With r2SCAN, we obtain for Ga6PAs5 in P3m1 (-2.4% biaxial strain in the (10-10) plane) a hole conductivity effective mass (directional harmonic mean) of 0.186 m₀, a strain energy of 14.59 meV/atom and a mean in-plane stress (negative in compression) of -4.358 GPa. Calculations on ordered CsTlBr₁.₅Cl₁.₅ in Fmm2 (+1.6% uniaxial deformation along [010], cell otherwise fixed) with r2SCAN yield a theoretical bandgap of 0.98 eV. Calculations on Mg2ZnO3 in I4/mmm (-1.6% uniaxial strain along [100]) with rigid-ion Morse (force field) yield a lowest optical phonon frequency at Γ (imaginary shown as negative) of 169.5 cm^-1. With PBE, we obtain for Co₆LiP₄ in P-6m2 ((11-20) biaxial strain, ε = -2%) (remark: doubtful) a strain energy of 10.84 meV/atom. Calculations on MgS₂TeZn₂ in Imm2 with PBE yield a volume per atom of 24.2 Å³ per atom. With PBE, we obtain for ordered Cd₀.₇₅Mg₀.₂₅S₀.₅Se₀.₅ in Cmm2 an effective mass of electrons of 0.13 m₀. Calculations on ordered Ba₀.₅Ca₀.₅ZrO₃ in P4/mmm with BLYP yield a volume per atom of 15.2 Å³ per atom. With PBE, we obtain for Nb₃Si in Pm-3m a volume per atom of 16.8 Å³ per atom. Experimentally, it has a volume of 18.79 Å³/atom (diffraction). With PET-MAD-S 1.6 (machine-learned potential), we obtain for 9R Li in R-3m (remark: without LO-TO splitting) a highest-frequency Γ mode without LO–TO splitting of 282 cm^-1. With PBE, we obtain for Ba₂MnO₆Sc₂ in I4/mmm a highest spin magnetic moment among all atomic sites of 3.417 μ_B. With PBE, we obtain for CsGe in Cmcm a theoretical bandgap of 0.00 eV. Calculations on AgCuSn in I4/mmm with PET-OMat-S (machine-learned potential) yield a bulk modulus B of 82 GPa. With MACE-MPA-0 (machine-learned potential), we obtain for Au₂CdY in Fm-3m an E_form of -0.68 eV atom⁻¹. With SevenNet-l3i5 (machine-learned potential), we obtain for lithium zinc thiophosphate in I-4 ((001) biaxial strain, ε = -3%) a volume per atom of 21.5 Å³ per atom. In the lab, unstrained LiZnPS4 (I-4) shows a volume of 20.96 Å³/atom (diffraction). With PBE, we obtain for rubidium trisulfide in Cmc2₁ a volume per atom of 32.1 Å³ per atom. Experiment gives Rb2S3 (Cmc21) a volume of 30.28 Å³/atom (diffraction). With PBEsol, we obtain for ordered Zr₀.₅Ti₀.₅Si in Pmc2₁ ((001) biaxial strain, ε = -1.2%) an electronic density of states near the Fermi level (within about 0.2 eV) of 0.295 states/eV per atom, a strain energy of 4.265 meV/atom and a mean in-plane stress (negative in compression) of -3.486 GPa.